## trigonal Cu2GaAlO4 (P-3m1), magnesium on the copper site, with 12.5% magnesium
DFT-HSE06 results
calculated widest gap near the Fermi level: 1.909 eV
calculated gap between filled and empty levels: 0.280 eV
net spin moment of the cell: 0.994 μB
largest spin moment on one atom: 0.086 μB
experiment: undoped CuAl0.5Ga0.5O2 (alloy, R-3m): band gap 2.84 eV (optical absorption)

## tetragonal Ba2ZrRuO6 (I4/mmm), hydrogen on the oxygen site, on 1 of 18 sublattice sites
DFT-r2SCAN results
lattice constant a: 5.803 Å
lattice constant c: 8.201 Å
mean distance from the doped site to its 2 nearest neighbours: 2.073 Å
change in volume per atom: 0.345 %

## cubic VAl12 (001) surface (Im-3), 7.5 Å thick film
DFT-HSE06 results
calculated band gap: 0.00 eV

## Mg2HgZn5S8 (P3m1), Sb substituting for S (site 3 of 8), 1 in 24
PBEsol+U results
remark: doubtful: the moment doesn't fit the electron count, so bands are partly filled on this k-mesh
calculated widest gap near the Fermi level: 0.882 eV
calculated gap between filled and empty levels: 0.000 eV

## Rh2NiSe6 (P-1)
DFT-PBEsol results
lattice constant a: 3.679 Å
lattice constant b: 4.871 Å
lattice constant c: 9.347 Å
density: 7.465 g/cm³
mean distance to the nearest neighbour: 2.423 Å
mean distance from Ni to its 6 nearest neighbours: 2.414 Å

## monoclinic MgCd3Zn2O6 (Cm), neutral oxygen monovacancy (site 6 of 6), 24-atom supercell, elemental reference states
DFT-PBEsol results
defect formation energy: 3.00 eV

## tetragonal TiNb (110) surface (P4/mmm), 14.5 Å thick film
PET-OMAD-S (machine-learned potential) results
surface energy: 1.83 J/m²

## trigonal Cs2SrMnBr6 (10-10) surface (P-3m1), 13.3 Å thick film
SOGGA results
net moment: 0.50 μB per atom

## triclinic Li2AgMnCl6 (P1), neutral manganese-on-lithium antisite (site 2 of 2), 30 atoms per supercell
r2SCAN+rVV10 results
net spin moment of the cell: 18 μB
largest spin moment on one atom: 4.524 μB

## orthorhombic Ru2Cl5I (Amm2), manganese on the ruthenium site, on 1 of 8 sublattice sites
r2SCAN+rVV10 results
remark: doubtful
net spin moment of the cell: 1.51 μB

## rhombohedral chromium silicon telluride (R-3), boron on the silicon site, on 1 of 6 sublattice sites
SevenNet-0+D3(BJ) (machine-learned potential) results
substitution energy: 0.56 eV

## kotoite-type Co3B2O6
DFT-PBEsol results
remark: not the ground state
calculated gap between filled and empty levels: 0.000 eV

## monoclinic Na2US3 (010) surface (C2/m), 11.9 Å thick film
DFT-PBEsol results
electron affinity: 3.48 eV

## hexagonal Ta5As2P3 (P-6m2), boron on the phosphorus site (site 2 of 2), on 1 of 9 sublattice sites
DFT-HSE06 results
remark: doubtful: it includes the strain energy of another functional's geometry
substitution energy: 2.74 eV

## BaGaP2O8 (C2/m)
r2SCAN+D4 results
remark: doubtful: the average over energy may be far from the value at the Fermi level itself, and can even change the other way
density of states within about 0.4 eV of the Fermi level: 0.685 states/eV per atom

## triclinic SrAs2Se2S2 (P1)
DFT-PBEsol results
energy of formation: -0.65 eV per atom